{"formula": "cubic ordered Mg₀.₇₅Zn₀.₂₅Se", "sg": "No. 215", "case": "(110) surface plane, MgZnSe₂-terminated, with Mg₂Se₂ beneath, from the bulk band edges", "xc": "r2SCAN+rVV10", "ionization energy [eV]": 6.6}
{"formula": "monoclinic HfTl₂Se₃", "sg": "No. 11", "case": "(001) surface plane, terminated by a half layer of Tl, with Se beneath, from the bulk band edges", "xc": "r2SCAN+rVV10", "ionization energy [eV]": 4.0}
{"formula": "antipolar orthorhombic ZrO₂", "case": "(001) surface plane, O-terminated, with Zr beneath, from the bulk band edges", "xc": "DFT-r2SCAN", "ionization energy [eV]": 7.7}
{"formula": "cubic ordered Mg₀.₇₅Zn₀.₂₅Te", "sg": "No. 215", "case": "(110) surface plane, Mg₂Te₂-terminated, with MgZnTe₂ beneath, from the bulk band edges", "xc": "r2SCAN+rVV10", "ionization energy [eV]": 5.9}
{"formula": "monoclinic ordered Cd₀.₅Zn₀.₅Te₀.₇₅Se₀.₂₅", "sg": "No. 5", "case": "(101) surface plane, Cd₂Zn₂Te₃Se-terminated, with Cd₂Zn₂Te₃Se beneath, from the bulk band edges", "xc": "r2SCAN+rVV10", "ionization energy [eV]": 5.5}
{"formula": "BaWO4", "sg": "P21/c", "case": "(010) surface, ending in half a plane of O over half a plane of O, O, O, BaW, half a plane of O and O, from the bulk band edges", "xc": "DFT-HSE06", "ionization energy [eV]": 7.6}
{"formula": "orthorhombic BaTeSe₃", "sg": "No. 62", "case": "(001) surface plane, Se-terminated, with Ba beneath, from the bulk band edges", "xc": "DFT-HSE06", "ionization energy [eV]": 5.0}
{"formula": "tetragonal ordered AgIn₀.₅Ga₀.₅Te₂", "sg": "No. 121", "case": "(001) surface plane, terminated by a half layer of Ag, with 2 Te beneath, from the bulk band edges", "xc": "r2SCAN+rVV10", "ionization energy [eV]": 4.7}
{"formula": "antimonselite (Sb₂Se₃)", "case": "(101) surface plane, Se-terminated, with Se beneath, from the bulk band edges", "lab value": "Sb2Se3 (orthorhombic, Pbnm setting, Pnma): ionisation energy 5.13 eV ((100) face, XPS valence band edge and secondary electron cut-off)", "xc": "r2SCAN+rVV10", "ionization energy [eV]": 5.4}
{"formula": "monoclinic Al₄Y₂Sr₆O₁₅", "sg": "No. 5", "case": "(001) surface plane, terminated by a half layer of Sr, with O beneath, from the bulk band edges", "xc": "DFT-r2SCAN", "ionization energy [eV]": 4.0}
{"formula": "orthorhombic Ru₂Ba₃LiO₉", "sg": "No. 63", "case": "(110) surface plane, terminated by Li₁.₅Ba (out of Li₂Ba₂), with O beneath, from the bulk band edges", "xc": "DFT-r2SCAN", "ionization energy [eV]": 3.7}
{"formula": "alpha-Hg₃S₂Cl₂", "sg": "No. 199", "case": "(100) surface plane, terminated by a half layer of Cl, with a half layer of Hg, a half layer of Cl and Hg beneath, from the bulk band edges", "xc": "r2SCAN+rVV10", "ionization energy [eV]": 7.3}
{"formula": "monoclinic MgP₂O₆", "sg": "No. 15", "case": "(110) surface plane, O-terminated, with MgO beneath, from the bulk band edges", "xc": "DFT-r2SCAN", "ionization energy [eV]": 7.9}
{"formula": "SrNi2F6", "sg": "P-31m", "case": "(11-20) surface, ending in 2 F over F, from the bulk band edges", "xc": "DFT-HSE06", "ionization energy [eV]": 8.5}
{"formula": "orthorhombic LiTiO₅P", "case": "(010) surface plane, terminated by a half layer of Li, with O beneath, from the bulk band edges", "xc": "DFT-r2SCAN", "ionization energy [eV]": 7.0}
{"formula": "rhombohedral MgGeF₆", "sg": "No. 148", "case": "(01-12) surface plane, F-terminated, with 2 F beneath, from the bulk band edges", "xc": "DFT-r2SCAN", "ionization energy [eV]": 11.2}
{"formula": "rock-salt GaN", "case": "(100) surface plane, GaN-terminated, with GaN beneath, from the bulk band edges", "lab value": "GaN (P63mc): ionisation energy 7.5 eV (p-type; sum of electron affinity and band gap)", "xc": "DFT-HSE06", "ionization energy [eV]": 5.2}
{"formula": "monoclinic ZrCu₂Te₂Se", "sg": "No. 12", "case": "(40-1) surface plane, Te-terminated, with Cu and Te beneath, from the bulk band edges", "xc": "DFT-r2SCAN", "ionization energy [eV]": 4.6}
{"formula": "tetragonal ordered HgGe₀.₅Si₀.₅P₂", "sg": "No. 82", "case": "(110) surface plane, P-terminated, with HgGe beneath, from the bulk band edges", "xc": "DFT-HSE06", "ionization energy [eV]": 5.4}
{"formula": "δ-Y₂S₃", "case": "(10-2) surface plane, S-terminated, with S and 2 S beneath, from the bulk band edges", "xc": "DFT-HSE06", "ionization energy [eV]": 6.8}
{"formula": "triclinic C₇H₁₂Li₂O₁₁S", "sg": "No. 2", "case": "(1-10) surface plane, Li-terminated, with O and H beneath, from the bulk band edges", "xc": "r2SCAN+rVV10", "ionization energy [eV]": 5.4}
{"formula": "AlN", "case": "(10-10) surface plane, AlN-terminated, with AlN beneath, from the bulk band edges", "lab value": "AlN (P63mc): ionisation energy 9.5 eV (air-exposed epitaxial film, unchanged after sputter and anneal, synchrotron ARUPS)", "xc": "DFT-r2SCAN", "ionization energy [eV]": 6.2}
{"formula": "cotunnite-type CaH₂", "sg": "No. 62", "case": "(101) surface plane, CaH-terminated, with H beneath, from the bulk band edges", "xc": "DFT-HSE06", "ionization energy [eV]": 4.8}
{"formula": "monoclinic Bi₂Se₃", "sg": "No. 11", "case": "(10-1) surface plane, Se-terminated, with Se and Bi beneath, from the bulk band edges", "xc": "r2SCAN+rVV10", "ionization energy [eV]": 5.5}
{"formula": "tetragonal ScLiF₄", "sg": "No. 88", "case": "(112) surface plane, F-terminated, with F and F beneath, from the bulk band edges", "xc": "DFT-HSE06", "ionization energy [eV]": 10.7}
{"formula": "orthorhombic SmCsSiS₄", "sg": "No. 19", "case": "(011) surface plane, terminated by a half layer of S, with a half layer of Sm, S, Si, a half layer of S and S beneath, from the bulk band edges", "xc": "r2SCAN+rVV10", "remark": "4f levels left out", "ionization energy [eV]": 6.0}
{"formula": "tetragonal WZnSr₂O₆", "sg": "No. 87", "case": "(112) surface plane, terminated by 2 O, with O beneath, from the bulk band edges", "xc": "DFT-r2SCAN", "ionization energy [eV]": 6.6}
{"formula": "cubic CuBC₄N₄", "sg": "No. 215", "case": "(110) surface plane, N-terminated, with C beneath, from the bulk band edges", "xc": "DFT-HSE06", "ionization energy [eV]": 8.3}
{"formula": "monoclinic ReBa₂LiN₄", "sg": "No. 11", "case": "(10-1) surface plane, Ba-terminated, with Li beneath, from the bulk band edges", "xc": "DFT-r2SCAN", "ionization energy [eV]": 2.8}
{"formula": "hexagonal Ba₃IrC₃N₃", "sg": "No. 176", "case": "(11-20) surface plane, terminated by N (out of BaN), with Ba, N, C, Ba (out of BaN) and BaCN beneath, from the bulk band edges", "xc": "DFT-HSE06", "ionization energy [eV]": 2.2}
{"formula": "monoclinic InCuAgF₆", "sg": "No. 15", "case": "(110) surface plane, terminated by CuF₂ (out of CuInF₃), with F, InF (out of CuInF₃) and Ag₂F₄ beneath, from the bulk band edges", "xc": "DFT-r2SCAN", "ionization energy [eV]": 6.0}
{"formula": "tetragonal CdBeGe₂As₄", "sg": "No. 82", "case": "(001) surface plane, terminated by a half layer of As, with BeGe beneath, from the bulk band edges", "xc": "DFT-HSE06", "ionization energy [eV]": 5.5}